Simulation summary

monoclinic Ca7 Se16 Sn4 Ti1 (C2/m, monoclinic) / DFT (r2SCAN) / largest local moment: 0.96 μ_B / μ_0M_s: 0.00 T / ferromagnetic stabilization energy relative to the lowest competing magnetic order: -20 meV per magnetic atom
(0001) B35 CoSn surface, no spin / DFT-PBEsol / surface formation energy: 1.44 J/m2
α-As4S4 / G₀W₀@r2SCAN (with r2SCAN's spin-orbit coupling added) / calculated minimum direct band gap (G0W0+SOC): 2.91 eV / calculated G₀W₀+SOC gap difference E_g(direct) − E_g(fundamental): 0.22 eV
spinel CdAl2S4 (Fd-3m), (311) surface, another cut / DFT (r2SCAN) (remark: perhaps lowered by a distortion) / surface formation energy: 0.63 J/m2
rhombohedral S1 Sb2 Se2 (R-3m, rhombohedral), N on the Se site / a hydrogen-like model (on r2SCAN+rVV10's band mass) (remark: a hydrogen-like estimate) / deepest defect level measured from the nearest band edge: 0.00 eV / N acceptor binding energy measured from the VBM: 0.00 eV
trigonal O8 Ti1 W2 (P-3m1, trigonal) / r2SCAN, of the electrons alone, at long wavelengths / birefringence: 0.163 / optical index n: 2.066
monoclinic GeAs / hybrid DFT (HSE06) / calculated minimum direct energy gap: 1.02 eV; vs measured: band gap 0.8 eV (monoclinic layered, single crystal, 77 K, scanning tunnelling spectroscopy)
tetragonal Mo1 Te4 Ti4 (I4/m, tetragonal) / DFT (r2SCAN) / shear modulus: 31 GPa / Young's modulus: 76 GPa